DFT results

formula  symmetry  case  functional  remark  result  lab value
rhombohedral InAlO3  R3c  (11-20) surface, 7.8 Å film  r²SCAN  -  surface energy 1.50 J/m²  -
orthorhombic Re2RuPtSi2  Pmn21  (100) surface, 3.9 Å film  PBEsol  -  calculated band gap 0.00 eV  -
TaTiGeSi3  C2  -  PBE  doubtful: the average over energy may be far from the value at the Fermi level itself, and can even change the other way  density of states within about 0.4 eV of the Fermi level 0.303 states/eV per atom  -
monoclinic Ga6P3Sb2As  C2  -  r²SCAN  -  calculated band gap 0.77 eV  -
trigonal FeNiTe2  P-3m1  (11-20) surface, 7.8 Å film  PBEsol  doubtful  work function 4.34 eV  -
CoFe  Cmmm  (100) surface, 5.6 Å film  PBEsol  -  work function 4.25 eV  -
monoclinic Ag3SnP7  P21/m  (010) surface, 11.0 Å film  PBEsol  doubtful: the gap is so narrow that the bands may be crossed or inverted  calculated band gap 0.12 eV  -
rhombohedral ordered Sn1.5Ge1.5N4  R-3m  neutral missing Sn atom (v_{Sn}), 28-atom cell, from the pure elements  PBEsol  doubtful  formation energy 6.97 eV  -
MgGeN2  P3m1  (11-20) surface, 6.4 Å film  PET-OMat-S (machine-learned potential)  -  surface energy 1.10 J/m²  -
HfZr3C3N  Amm2  -  PBEsol  doubtful: it includes the strain energy of another functional's geometry  formation energy -1.24 eV per atom  -
monoclinic HgZn3S2Te2  Cm  -  WC  -  calculated gap between filled and empty levels 0.000 eV  -
hexagonal BN  P-6m2  ultrathin sheet, 3 layers  HSE06  -  calculated band gap 5.73 eV  BN (P-6m2): optical gap 5.83 eV (film, 1 layer, UV-vis absorption)
Mg2AgZn  Fm-3m  (110) surface, 14.1 Å film  PBE+D3(BJ)  -  density of states within about 0.2 eV of the Fermi level 0.343 states/eV per atom  -
orthorhombic Al4PAs2Sb  Pmm2  S replacing P (S_{P}), 1 in 4  PBEsol  doubtful  net spin moment of the cell 0.315 μB; largest spin moment on one atom 0.008 μB  -
monoclinic TaZrTe4  P2/m  -  PBEsol  -  calculated band gap 0.00 eV  -
rhombohedral MoCoNiSi3  R3m  (11-20) surface, 3.8 Å film  PBEsol  -  surface energy 1.92 J/m²  -